DFT results

Crystal, Space group, Case, Theory, Remark, Result, experimental value
hexagonal delafossite ScCuO2, -, -, MN12-SX, -, calculated largest spacing between adjacent energy levels near the Fermi level 3.720 eV; calculated HOMO-LUMO gap 3.720 eV, ScCuO2 (phase not stated): band gap 3.5 eV
RhCo3Sb12, "R-3, #148", -, HSE06, -, calculated largest spacing between adjacent energy levels near the Fermi level 0.571 eV; calculated HOMO-LUMO gap 0.571 eV, -
Ga3AlN4, I-42m, "neutral Al vacancy, 32-atom cell", r2SCAN, -, calculated largest spacing between adjacent energy levels near the Fermi level 0.792 eV; calculated HOMO-LUMO gap 0.020 eV, "Al0.25Ga0.75N (alloy): optical gap 4.2 eV (film, nanostructure, 10 K, approximate absorption edge, waveguide layer in GaN quantum dot heterostructure, photoluminescence excitation)"
In4Ga4P3As5, Pm, "Si substituting for As (site 3 of 5), 1 in 10", HSE06, -, calculated largest spacing between adjacent energy levels near the Fermi level 0.736 eV; calculated HOMO-LUMO gap 0.000 eV, -
Na4BaAs2, "R-3m, #166", -, HSE06, -, calculated largest spacing between adjacent energy levels near the Fermi level 1.204 eV; calculated HOMO-LUMO gap 1.204 eV, -
InSb2O4Br, P4/mmm, "I substituting for Br, 1 in 4", HSE12s, -, calculated largest spacing between adjacent energy levels near the Fermi level 1.853 eV; calculated HOMO-LUMO gap 1.853 eV, -
Nb4Pt5Ge5, "C2, #5", "Va_Pt[0] (7-fold site), 28-atom cell", LDA, -, calculated largest spacing between adjacent energy levels near the Fermi level 0.589 eV; calculated HOMO-LUMO gap 0.589 eV, -
NiAs-type MgTe, P63/mmc, -, EV93, -, calculated largest spacing between adjacent energy levels near the Fermi level 1.012 eV; calculated HOMO-LUMO gap 1.012 eV, MgTe (F-43m): band gap 3.67 eV (2 K)
Cs2Cu2SSe, "Amm2, #38", "Cu_S[0], 36-atom cell", LDA, -, calculated largest spacing between adjacent energy levels near the Fermi level 0.810 eV; calculated HOMO-LUMO gap 0.192 eV, -
tetradymite Bi2Te2S, -, -, HSE06+D3(BJ), -, calculated largest spacing between adjacent energy levels near the Fermi level 0.584 eV; calculated HOMO-LUMO gap 0.584 eV, "band gap 0.22 eV (polycrystal, from the Seebeck coefficient against temperature)"
CaLa2RuO6, P21/c, "neutral La interstitial, 40-atom cell", PBEsol, -, calculated largest spacing between adjacent energy levels near the Fermi level 1.211 eV; calculated HOMO-LUMO gap 0.000 eV, -
α-nickel(II) molybdate, -, -, HSE06, -, calculated largest spacing between adjacent energy levels near the Fermi level 4.179 eV; calculated HOMO-LUMO gap 4.179 eV; max. atomic spin moment ms 1.728 μB, "optical gap 2.81 eV (powder, UV-Vis diffuse reflectance), ordered moment 1.62 μB (for Ni, 1.5 K, neutron powder diffraction)"
Zn4SnGeO8, "C2/m, #12", "Sn_Zn[0] (6-fold site), 28-atom cell", HSE06, -, calculated largest spacing between adjacent energy levels near the Fermi level 1.358 eV; calculated HOMO-LUMO gap 1.182 eV, -
Zn2GeSiN4, "I-42m, #121", "Si_Ge[0], 40-atom cell", SCAN, -, calculated largest spacing between adjacent energy levels near the Fermi level 2.295 eV; calculated HOMO-LUMO gap 2.295 eV, -
barium indium tantalate, "Fm-3m, #225", -, GW (G0W0@r2SCAN), -, calculated largest spacing between adjacent energy levels near the Fermi level 6.066 eV; calculated HOMO-LUMO gap 6.066 eV, -
LaCuS2, "P21/c, #14", "Cd_Cu, 25% Cd", HSE06, -, calculated largest spacing between adjacent energy levels near the Fermi level 1.272 eV; calculated HOMO-LUMO gap 0.000 eV, -
MgCd2Cl6, -, "Va_Cl[0] (next to 1 Cd and 2 Mg) in a sheet, 27-atom cell", HSEsol, -, calculated largest spacing between adjacent energy levels near the Fermi level 3.047 eV; calculated HOMO-LUMO gap 1.407 eV; total spin moment ms of the cell 1 μB; max. atomic spin moment ms 0.291 μB, -
germanium(IV) sulfide, "I-42d, #122", "Ni_Ge, 1 in 10", HSE06, -, calculated largest spacing between adjacent energy levels near the Fermi level 1.792 eV; calculated HOMO-LUMO gap 0.971 eV; total spin moment ms of the cell 2 μB; max. atomic spin moment ms 1.063 μB, undoped GeS2 (amorphous): optical gap 3.15 eV
actinium oxychloride, "P4/nmm, #129", "Va_Cl[0], 24-atom cell", DD-RSH-CAM, -, calculated largest spacing between adjacent energy levels near the Fermi level 4.282 eV; calculated HOMO-LUMO gap 1.684 eV; total spin moment ms of the cell 1 μB; max. atomic spin moment ms 0.024 μB, -
15R-zinc(II) sulfide, "R3m, #160", "Nb_Zn (site 4 of 5), 6.67% Nb", GW (G0W0@r2SCAN), -, calculated largest spacing between adjacent energy levels near the Fermi level 1.625 eV, "ZnS (sphalerite, F-43m): band gap 3.8 eV (p-type)"
MgBi4O8, "P1, #1", "Se_Bi (site 3 of 4), 1 in 8", HSE06, -, calculated largest spacing between adjacent energy levels near the Fermi level 1.460 eV; calculated HOMO-LUMO gap 0.000 eV, -
Ga8Te2Se5S, P1, -, r2SCAN+D3(BJ)-ATM, -, calculated largest spacing between adjacent energy levels near the Fermi level 1.139 eV; calculated HOMO-LUMO gap 1.139 eV, -
K2TeI4, "I4/mmm, #139", -, N12-SX, -, calculated largest spacing between adjacent energy levels near the Fermi level 2.419 eV; calculated HOMO-LUMO gap 2.419 eV, -
Li11PbNb4O16, P2, -, HSE06, doubtful, calculated largest spacing between adjacent energy levels near the Fermi level 1.877 eV, -
MgZn2Te3, "Cc, #9", "Br_Te (site 3 of 3), 1 in 18", PBEsol+D3(BJ), -, calculated largest spacing between adjacent energy levels near the Fermi level 1.510 eV; calculated HOMO-LUMO gap 0.000 eV, -
aluminium niobate, "P2, #3", "F_O (site 4 of 6), 1 in 24", HSE06, -, calculated largest spacing between adjacent energy levels near the Fermi level 2.538 eV; calculated HOMO-LUMO gap 2.141 eV; total spin moment ms of the cell 1 μB, -
Ba2LaTaO6, R-3, "Cu substituting for Ta, 1 in 4", HSE06, -, calculated largest spacing between adjacent energy levels near the Fermi level 2.946 eV; calculated HOMO-LUMO gap 1.282 eV, -
Na3Ca3AlSb4, "P63mc, #186", "Va_Na[0], 44-atom cell", MS2, -, calculated largest spacing between adjacent energy levels near the Fermi level 0.632 eV; calculated HOMO-LUMO gap 0.000 eV, -
thortveitite-type scandium digermanate, -, "Ag_Ge, 1 in 6", PBE0, -, calculated largest spacing between adjacent energy levels near the Fermi level 2.986 eV; calculated HOMO-LUMO gap 2.695 eV; total spin moment ms of the cell 1 μB; max. atomic spin moment ms 0.678 μB, -
Ga2Al2PAs3, "Fmm2, #42", -, PBEsol, -, calculated largest spacing between adjacent energy levels near the Fermi level 1.161 eV; calculated HOMO-LUMO gap 1.161 eV, -
MgPbSSe, P-6m2, "P substituting for S (next to 6 Mg), 1 in 8", HSE06, -, calculated largest spacing between adjacent energy levels near the Fermi level 0.704 eV; calculated HOMO-LUMO gap 0.000 eV, -
CuBS2, I-42d, "Br substituting for S, 1 in 16", HSE06, "doubtful: a hybrid seldom loses a moment, so this one has probably kept a false state from its start", calculated largest spacing between adjacent energy levels near the Fermi level 1.635 eV; calculated HOMO-LUMO gap 0.000 eV; total spin moment ms of the cell 0.000 μB; max. atomic spin moment ms 0.000 μB, "CuBS2 (I-42d): optical gap 3.61 eV (at an unstated temperature, by diffuse reflectance, on a powder)"